Simulation summary

Within PET-OMAD-S (machine-learned potential), C₃Ge₂Si₅ (space group R3m, No. 160) (strained +3.38% in shear between [0001] and [11̄00]) is found to have an energy relative to the unstrained cell of 2.888 meV/atom and a shear stress of 1.938 GPa.
As measured, unstrained N4Si3 (cubic spinel, Fd-3m) has a band gap of 4.8 eV (powder, soft X-ray absorption and emission spectroscopy). Within DFT-PBEsol, beta-N₄Si₃ (+2% biaxial strain parallel to (112̄0)) is found to have a theoretical smallest direct gap of 4.095 eV.
the Cr-Ni compound CrNi₃ (space group R3̄m, No. 166) was studied in DFT-PBE, where its volume equals 11 Å³ per atom.
the Li-Cr-Ru compound LiCrRu₂ (space group Fm3̄m, No. 225) (-0.5% biaxial strain parallel to (001)) was studied in DFT-PBE (remark: without LO-TO splitting), where its highest zone-center phonon equals 503 cm⁻¹.
Within PBE+U, the bismuth nickel aluminum oxide Bi₂Ni₂Al₂O₉ (space group Pbam, No. 55) is found to have a volume of 13 Å³ per atom.
AlIn₄P₄Sb (space group Cm, No. 8) was studied in DFT-PBE, where its lattice constant a equals 22.06 Å, its lattice constant b equals 4.229 Å, its lattice constant c equals 5.991 Å, its density equals 4.511 g/cm³, its mean distance to the nearest neighbour equals 2.536 Å and its β of the conventional cell equals 105.4 °.
Within DFT-PBEsol, the ruthenium tungsten oxide RuWO₅ (space group Amm2, No. 38) is found to have a lattice constant a of 3.737 Å, a lattice constant b of 3.900 Å, a lattice constant c of 12.30 Å, a density of 6.761 g/cm³, a mean distance to the nearest neighbour of 1.880 Å and a shortest distance from Ru to its first shell of neighbours of 1.869 Å.
CsCl-type FeRh was studied in WC, where its bulk modulus equals 222 GPa.